DFT results

[PET-OMATPES (a learned potential that was trained on r2SCAN), at its own relaxed structure and not DFT's] Hf3Si2 in P4/mbm: mean atomic volume = 17.9 Å³/atom
[vdW-DF2] orthorhombic Rb2CuVS4 in Fddd, #70: mean atomic volume = 28.5 Å³/atom [experiment: volume 26.55 Å³/atom (293 K, diffraction)]
[BEEF-vdW] orthorhombic LuCoC2 in Amm2, #38: mean atomic volume = 11.6 Å³/atom
[HSEsol] Heusler Mn2VGa: mean atomic volume = 14.4 Å³/atom [experiment: volume 14.15 Å³/atom (diffraction)]
[HSE] hexagonal RhPb in P6/mmm, #191: mean atomic volume = 20.7 Å³/atom [experiment: volume 20.61 Å³/atom (diffraction)]
[r2SCANh] demicheleite-(I) (bismuth sulfoiodide) in Pnma, #62: mean atomic volume = 32.6 Å³/atom [experiment: volume 29.62 Å³/atom (diffraction)]
[revPBE+D3] B2 YAg: mean atomic volume = 22.9 Å³/atom [experiment: volume 23.52 Å³/atom (diffraction)]
[BLYP] orthorhombic CsYHgSe3 in Cmcm, #63: mean atomic volume = 35.5 Å³/atom [experiment: volume 30.65 Å³/atom (153 K, diffraction)]
[BLYP] orthorhombic cesium hydroxide in Cmc2_1, #36: mean atomic volume = 41.4 Å³/atom
[GGA-PBEsol] K2AgVS4 in Fddd: mean atomic volume = 25.2 Å³/atom [experiment: volume 26.18 Å³/atom (diffraction)]
[r²SCAN] aluminum: mean atomic volume = 15.8 Å³/atom [experiment: volume 16.41 Å³/atom (diffraction)]
[r2SCANh] δ-niobium nitride: mean atomic volume = 10.6 Å³/atom [experiment: volume 10.50 Å³/atom (diffraction)]
[rVV10] monoclinic osmium tetroxide in C2/c, #15: mean atomic volume = 15.4 Å³/atom [experiment: OsO4 (C2): volume 16.43 Å³/atom (diffraction)]
[revTPSS] orthorhombic NaIn(TeO3)2 in Pbca, #61: mean atomic volume = 15.1 Å³/atom [experiment: volume 14.96 Å³/atom (298 K, diffraction)]
[optB86b-vdW] Cu3Mg(OH)6Cl2 in P-3m1: mean atomic volume = 10.7 Å³/atom [experiment: volume 10.88 Å³/atom (293 K, diffraction)]
[DFT-LDA] NdPt2 in Fd-3m: mean atomic volume = 18.6 Å³/atom [experiment: volume 18.98 Å³/atom (diffraction)]
[BEEF-vdW] beta-uranium trioxide in P2_1, #4: mean atomic volume = 16.2 Å³/atom [experiment: UO3 (Pm-3m): volume 17.82 Å³/atom (diffraction)]
[GGA-PBEsol] AuCu3-type YPd3: mean atomic volume = 16.7 Å³/atom [experiment: volume 16.83 Å³/atom (diffraction)]
[vdW-DF-cx] trigonal CaZn2P2 in P-3m1, #164: mean atomic volume = 18.6 Å³/atom [experiment: volume 19.31 Å³/atom (diffraction)]
[revPBE+D3] Rb(H2SeO3)(HSeO3) in P212121: mean atomic volume = 14.2 Å³/atom [experiment: volume 13.74 Å³/atom (diffraction)]
[revPBE+D3] LiZnN in F-43m: mean atomic volume = 9.3 Å³/atom [experiment: volume 9.67 Å³/atom (diffraction)]
[r²SCAN] YCd4O(BO3)3 in Cm: mean atomic volume = 11.9 Å³/atom [experiment: volume 11.94 Å³/atom (293 K, diffraction)]
[B3LYP] trigonal palladium thiophosphate in P-3m1, #164: mean atomic volume = 29.6 Å³/atom [experiment: volume 22.54 Å³/atom (diffraction)]
[BEEF-vdW] monoclinic Zn2MoO4(SeO3) in P2_1, #4: mean atomic volume = 15.5 Å³/atom [experiment: volume 13.87 Å³/atom (293 K, diffraction)]